Computed values

* AuAg [P4/nmm]: DFT-PBEsol phonon-limited basal-plane resistivity at 300 K 2.249 μΩ·cm, ρc (phonon-limited, 300 K) 2.740 μΩ·cm, λe-ph 0.155, electron mean free path at 300 K 38.40 nm
* chalcopyrite CdGeP2 [I-42d], -1% biaxial strain in the (001) plane: DFT-r2SCAN mean atomic volume 22.3 Å³ per atom; vs expt.: unstrained CdGeP2 (I-42d): volume = 22.15 Å³/atom (diffraction)
* Ca₂CN₂O [R3̄m]: DFT-PBEsol direction-averaged hole mass mh (harmonic mean) 0.992 m₀, arithmetic mean of the Voigt and Reuss shear moduli 24.70 GPa, Young's modulus (Voigt–Reuss–Hill average) 67.96 GPa, stiffness matrix element C11 135.3 GPa, stiffness matrix element C12 53.54 GPa
* Rb₂GeF₄Br₂ [I4/mmm]: HSE06+BSE lowest direct exciton binding energy 2.086 eV, first bright exciton energy EX 4.083 eV, refractive index at 589 nm including excitonic effects 1.690
* silver thiophosphate [Pmn2₁], -0.5% biaxial strain in the (100) plane: DFT-PBEsol calculated bandgap energy 1.01 eV; vs expt.: unstrained Ag3PS4 (Pmn21): optical gap = 2.43 eV (at room temperature, by diffuse reflectance)
* RbClF₂ [R3̄m]: DFT-PBEsol mean atomic volume 25.9 Å³ per atom
* La₂CoRh₂Ni [C2/m], -0.8% uniaxial strain along [010]: MACE-MPA-0 (machine-learned potential) frequency of the lowest Γ-point optical mode (negative values denote imaginary frequencies) 72.91 cm^-1
* Be₆S₅O [P31m]: vdW-DF3-opt2 mean atomic volume 12.8 Å³ per atom
* ZrAgZnIn [Cmm2]: SOGGA calculated bandgap energy 0.00 eV
* BaZnTe₂O₇ [Ama2], -3% biaxial strain in the (001) plane: MACE-MPA-0 (machine-learned potential) (remark: without LO-TO splitting) highest phonon wavenumber at q = 0 (without LO–TO splitting) 765 cm^-1
* Cs₂NaAlBr₆ [Fm3̄m]: DFT-r2SCAN static dielectric constant ε0 7.5
* NbPt₂ [Immm]: r²SCAN+SOC mean atomic volume 15.8 Å³ per atom; vs expt.: volume = 15.60 Å³/atom (diffraction)
* Pb2CdSSe2 [Imm2]: WC (remark: doubtful: it includes the strain energy of another functional's geometry) formation energy -0.50 eV per atom
* RuPtO4 [Cmmm]: DFT-r2SCAN mean atomic volume 10.7 Å³ per atom
* Au₂ZnCl₄ [I4̄2m]: HISS+SOC calculated bandgap energy 2.63 eV
* Ni₃Zn₃Ge [R3̄m]: DFT-HSE06 calculated bandgap energy 0.00 eV
* Ga₂AlNP₂ [I4̄m2]: PBEsol on HSE06 bands with spin–orbit coupling electron mobility (directional average, 300 K) 828.8 cm² V⁻¹ s⁻¹, ab-plane electron mobility μe at T = 300 K 773.5 cm² V⁻¹ s⁻¹, c-axis electron mobility μn (300 K) 939.5 cm² V⁻¹ s⁻¹, μn (∥ strain plane, avg., 300 K) 773.5 cm² V⁻¹ s⁻¹, out-of-plane component of the electron mobility μn under in-plane strain (300 K) 939.5 cm² V⁻¹ s⁻¹, directionally averaged hole mobility at 300 K 129.3 cm² V⁻¹ s⁻¹
* PtB₃ [P6̄m2]: DFT-HSE06 mean atomic volume 8.8 Å³ per atom
* ScCo₂In [Fm3̄m]: optB86b-vdW (remark: without LO-TO splitting) highest phonon wavenumber at q = 0 (without LO–TO splitting) 256 cm^-1
* ZrTiNi₆ [Cmmm]: DFT (LDA) calculated bandgap energy 0.00 eV
* YNiCuSi2 [I-4m2]: DFT-PBEsol density of states N(E) averaged over approximately EF ± 0.2 eV 0.384 states/eV per atom, intraband plasma frequency ωp (isotropic average) 5.440 eV, ωp (basal plane) 4.910 eV, c-axis Drude plasma frequency 6.370 eV, ρ0λ averaged over transport directions 11.34 10⁻¹⁶ Ω m², basal-plane resistivity scaling figure of merit (ρ0λ) 13.84 10⁻¹⁶ Ω m²
* B20 nickel monosilicide, +1.2% uniaxial strain along [111]: r²SCAN+rVV10 density of states N(E) averaged over approximately EF ± 0.2 eV 0.311 states/eV per atom
* R-niobium pentoxide, -1% uniaxial strain along [010]: G0W0+BSE lowest direct exciton binding energy 0.928 eV, refractive index at 589 nm including excitonic effects 2.243; vs expt.: unstrained Nb2O5 (B, C2/c): refractive index = 2.64 (at 632.8 nm)
* NbRuP [F4̄3m]: DFT-PBEsol frequency of the lowest Γ-point optical mode (negative values denote imaginary frequencies) 247.5 cm^-1
* V₂Ni [P3̄m1]: optB88-vdW calculated bandgap energy 0.00 eV
* SrNbO3 [Imma]: DFT-r2SCAN formation energy -3.10 eV per atom
* cadmium telluride [R3m]: DFT-HSE06 a-axis lattice constant 8.034 angstrom, b lattice parameter 4.638 angstrom, unit-cell edge length c 11.70 angstrom, density 5.636 g/cm3, mean distance to the closest neighbouring atom 2.841 angstrom, average distance from Cd to its 4 nearest neighbors 2.842 angstrom; vs expt.: CdTe (cubic, F-43m): density = 5.87 g/cm³ (300 K)
* SrCu₂Te₂ [I4/mmm], -1.2% uniaxial strain along [100]: LDA (VWN) calculated bandgap energy 0.22 eV
* In₄NAs₃ [P3m1], at 4.5 GPa: MACE-MPA-0 (machine-learned potential) mean atomic volume 24.3 Å³ per atom
* Ti2GaB6 [R-3m]: DFT-r2SCAN (remark: without LO-TO splitting) highest phonon wavenumber at q = 0 (without LO–TO splitting) 937 cm^-1
* MoRu2Cu [P4/mmm]: DFT-HSE06 formation energy 0.11 eV per atom
* Ga₂AlP₃ [I4̄m2], +1% biaxial strain in the (001) plane: DFT-HSE06 calculated smallest direct gap 2.378 eV